First-principles data

According to PBEsol, tetragonal Ca$_{2}$CrO$_{4}$ (I4/mmm) has a net moment of 0.27 μB/atom.
According to PET-OMAD-S (machine-learned potential), Rh2NiCuAl4 (Amm2) (at 10 GPa) has a volume of 12.1 Å³/atom.
At the r2SCAN level, orthorhombic AuAgSn$_{4}$ (Imma) shows an energy of formation of 0.04 eV/atom.
At the PBEsol+DMFT level, rhombohedral BaLa$_{2}$Fe (R$\bar{3}$m) shows a largest lasting moment of a d shell in the paramagnet of 0.482 μB, a largest instantaneous moment of a d shell of 1.779 μB and a mass enhancement of the quasiparticles of 1.241.
Experiment gives TlFeSe2 (C2/m) a = 11.968, b = 5.48, c = 7.095 Å (powder X-ray diffraction, on the paper's own axes). According to r2SCAN, monoclinic TlFeSe$_{2}$ (C2/m) (remark: not the ground state; doubtful) has a lattice constant a of 12.03 Å, a lattice constant b of 5.252 Å, a lattice constant c of 7.059 Å, a density of 7.080 g/cm³, a mean distance to the nearest neighbour of 2.464 Å and a β of the conventional cell of 118.3 °.
At the r2SCAN level, Au5Al (P4/mmm) shows a volume of 17.2 Å³/atom.
At the PET-OMat-S (machine-learned potential) level, tetragonal Fe$_{4}$IrMnSi$_{2}$ (P$\bar{4}$m2) shows a bulk modulus of 195 GPa.
At the PBEsol level, Ni6SiGe (P4/mmm) (P4/mmm order with 67% unlike pairs) shows a theoretical band gap of 0.00 eV.
At the vdW-DF-cx level, monoclinic Au$_{8}$Ag$_{3}$ (C2/m) (+3% (001) biaxial strain) (remark: doubtful: the k-mesh, or the interpolation on it, may be too coarse) shows a density of states within about 0.4 eV of the Fermi level of 0.258 states/eV per atom.
According to LDA (VWN), hexagonal Kr (P6$_{3}$/mmc) (remark: doubtful: it includes the strain energy of another functional's geometry) has an energy relative to the fcc structure of 3.29 meV/atom.
According to r2SCAN, cubic CaAu$_{4}$Sn (F$\bar{4}$3m) has a lattice constant a of 7.917 Å, a density of 12.67 g/cm³ and a mean distance to the nearest neighbour of 2.959 Å.
According to r2SCAN, TiSn3O8 (Immm) (-2% biaxial strain in the (001) plane) has a volume of 11.4 Å³/atom.
At the PET-OMat-S (machine-learned potential) level, Ni6In2SnSb (P-6m2) shows a volume of 15.8 Å³/atom.
At the HSE12 level, hexagonal MgCu$_{5}$ (P$\bar{6}$2m) shows a theoretical band gap of 0.00 eV.
At the r²SCAN+rVV10 level, an ultrathin sheet of ordered Sn$_{0.5}$Ge$_{0.5}$Bi$_{2}$Se$_{4}$ (ε$_{biax}$ = +2% in plane) (remark: doubtful) shows a work function of 5.84 eV.
At the r2SCAN level, trigonal CdSb$_{2}$ (P$\bar{3}$m1) shows a density of states within about 0.2 eV of the Fermi level of 0.399 states/eV per atom and a mean Fermi velocity of 8.670 10⁵ m/s.
At the PET-OMat-S+D3(BJ) (machine-learned potential) level, trigonal Bi$_{2}$SbTe$_{3}$ (P$\bar{3}$m1) shows an elastic constant C44 of 28.90 GPa and a Poisson's ratio (Hill average) of 0.301.
According to r2SCAN, Ca4Pt4Si3Ge (R3) has a volume of 21.6 Å³/atom.
According to SevenNet-0+D3(BJ) (machine-learned potential), rhombohedral Bi$_{8}$Te$_{3}$ (R$\bar{3}$m) (uniaxial strain ε = -3% along [0001]) has a volume of 33.8 Å³/atom.
According to LDA, Co3Pd (Pmmn) has a density of states within about 0.2 eV of the Fermi level of 0.804 states/eV per atom, a spin polarisation near the Fermi level of -60.53 % and a largest spin moment on one atom of 1.678 μB.
At the PET-OMat-S (machine-learned potential) level, tetragonal ScRuC$_{2}$ (P4/nmm) shows a volume of 11.7 Å³/atom.
According to PBEsol, CuSnBi (R-3m) (at 1.5 GPa) (remark: doubtful) has a density of states within about 0.2 eV of the Fermi level of 0.371 states/eV per atom.
According to HISS, triclinic C$_{18}$H$_{10}$Cl$_{2}$ (P$\bar{1}$) (at 1 GPa) has a theoretical smallest direct gap of 1.864 eV and a hole mass (harmonic mean over directions) of 2.565 m_e.
Measurements on CO2 (Pa-3) find a volume of 14.82 Å³/atom (150 K, diffraction). At the r²SCAN+D3(BJ) level, orthorhombic CO$_{2}$ (Pbcn) (remark: doubtful: two programs disagree under rVV10) shows a volume of 14.3 Å³/atom.